Q: What does GGA-PBEsol give for ScIn3Ga2Al4N10 (C2) (remark: doubtful: it relaxed to a cell whose proportions differ from the given one's by over 8%)?
A: The calculated electronic band gap is 1.64 eV.

Q: What does HSE give for a neutral missing carbon atom (next to 1 Cr and 5 Ti) in CrTi3C2N2 (P4mm) (32-atom cell)?
A: The DOS within ~0.4 eV of EF is 0.182 states/eV per atom, the spin polarisation near the Fermi level is -17.21 %, the total magnetization of the cell is 0.101 μB and the largest on-site spin moment is 2.651 μB.

Q: What does HSE give for lanthanum orthotantalate (LaTaO4) (Cmc21)?
A: The unit-cell edge length a is 3.940 Å, the unit cell dimension b is 14.80 Å and the unit-cell edge length c is 5.636 Å.
Measurements on it find a = 3.946, b = 14.706, c = 5.664 Å (diffraction, on the paper's own axes).

Task: estimate the HSE result for substitutional germanium on the niobium site in A15 Nb3Pt (Pm-3n) (1 in 24).
Answer: substitutional energy -0.21 eV

Task: estimate the HSE result for the (10-10) surface of CoPt2Ni (R-3m) (7.7 Å film).
Answer: net magnetization 0.96 μB/atom

Task: estimate the GGA-PBEsol result for TaMo6 (R-3).
Answer: lowest Γ-point phonon frequency excluding acoustic modes (imaginary reported as negative) 139.7 1/cm

Q: What does r²SCAN give for In substituting for Al in Ti2MoAlC2 (P63mc) (1 in 8)?
A: The unit-cell edge length a is 3.047 Å, the unit-cell edge length c is 18.59 Å, the average distance from the dopant site to its 12 nearest neighbors is 2.969 Å and the relative change in volume per atom is 0.846 %.

Task: estimate the GGA-PBEsol result for a neutral Sn vacancy in Zr4NiSn (P4/mcc) (24-atom cell, from the pure elements).
Answer: formation enthalpy 2.17 eV

Task: estimate the DFT-LDA result for Pd2CuAgBr12 (C2/m).
Answer: ΔEf -0.61 eV atom⁻¹

Task: estimate the SG4 result for a neutral As vacancy (site 2 of 2) in TaNb5As2P4 (Cm) (36-atom cell, from the pure elements) (remark: doubtful: it includes the strain energy of another functional's geometry).
Answer: formation enthalpy 4.32 eV

Q: What does r²SCAN give for the (010) surface of Ir7Rh3 (C2/m) (3.8 Å film)?
A: The surface energy γ is 3.00 J/m^2.

Q: What does SCAN give for La2Fe4AsPN2 (Amm2) (remark: doubtful: it includes the strain energy of another functional's geometry)?
A: The ΔEf is -0.86 eV atom⁻¹.

Task: estimate the GGA-PBEsol result for a neutral missing zinc atom (5-fold site) in Sr2Zn3Ga4Si (P-4m2) (30-atom cell).
Answer: DOS within ~0.4 eV of EF 0.353 states/eV per atom

Q: What does r²SCAN give for LaAg2Sn2 (I4/mmm)?
A: The DOS within ~0.4 eV of EF is 0.269 states/eV per atom.

Q: What does HSE give for substitutional tungsten on the zirconium site (12-fold site) in Zr3Cu4Si4 (C2/m) (1 in 9)?
A: The substitutional energy is 3.00 eV.

Task: estimate the r²SCAN result for substitutional nitrogen on the selenium site (site 2 of 2) in W3Se2Te4 (P3m1) (1 in 8) (remark: doubtful: the moment doesn't fit the electron count, so bands are partly filled on this k-mesh).
Answer: total magnetization of the cell 0.716 μB and largest on-site spin moment 0.101 μB

Task: estimate the BEEF-vdW result for neutral oxygen in an interstitial position in Mg5CuZn4 (P4/mmm) (40-atom cell).
Answer: DOS within ~0.4 eV of EF 0.296 states/eV per atom

Task: estimate the GGA-PBEsol result for a neutral missing oxygen atom (3-fold site) in Cs4Sb2O5 (Cm) (44-atom cell).
Answer: avg. 1NN radial relaxation around the defect (+ outward, − inward) -0.287 Å and maximum host-atom displacement Δr_max 0.461 Å

Q: What does mBEEF give for a neutral K vacancy (site 2 of 2) in K2TlSbCl6 (R3) (30-atom cell, from the pure elements) (remark: doubtful: it includes the strain energy of another functional's geometry)?
A: The formation enthalpy is 4.47 eV.

Q: What does r²SCAN give for a neutral missing zirconium atom in ZrCuSiP (P4/nmm) (32-atom cell)?
A: The avg. 1NN radial relaxation around the defect (+ outward, − inward) is -0.029 Å and the maximum host-atom displacement Δr_max is 0.073 Å.

Task: estimate the PET-OMat-S (machine-learned potential) result for Hf5Co4Pd (P4/mmm).
Answer: cell volume per atom 16.2 Å3/atom

Task: estimate the r²SCAN result for a neutral missing cesium atom in Cs2KMoF6 (Fm-3m) (30-atom cell, from the pure elements).
Answer: formation enthalpy 2.98 eV

Q: What does r²SCAN give for Ga4Al2PBi3Sb2 (P1)?
A: The calculated electronic band gap is 0.00 eV.

Q: What does vdW-DF2 give for a nanosheet of GaSe2?
A: The CBM depth below vacuum is 4.24 eV.

Q: What does r²SCAN give for CaGa2Al2 (P4/nmm)?
A: The cell volume per atom is 20.0 Å3/atom.
As measured, CaGa2Al2 (I4/mmm) has a volume of 20.16 Å³/atom (diffraction).

Q: What does r²SCAN give for a (100)-oriented surface of Sc2InGa2N5 (C2/m) (10.4 Å film)?
A: The surface energy γ is 1.61 J/m^2.

Task: estimate the MEAM (force field) result for NiCu8 (I4/mmm).
Answer: cell volume per atom 11.7 Å3/atom

Task: estimate the DFT-LDA result for a (100)-oriented surface of YTiNbIr2 (I-4m2) (8.6 Å film) (remark: doubtful: it includes the strain energy of another functional's geometry).
Answer: surface energy γ 2.15 J/m^2

Task: estimate the HSEsol result for WMo2Cr (F-43m) (remark: doubtful).
Answer: net magnetization 0.00 μB/atom

Q: What does r2SCAN+D3(BJ) give for a (110)-oriented surface of ZrPdIn2 (P4/mmm) (6.8 Å film)?
A: The vacuum work function is 4.17 eV.

Q: What does HSE give for a (100)-oriented surface of TiRh5 (Cmmm) (3.8 Å film)?
A: The vacuum work function is 4.67 eV.

Q: What does HSE give for the (11-20) surface of InAlO3 (R3c) (10.3 Å film)?
A: The valence band maximum below the vacuum level is 7.56 eV.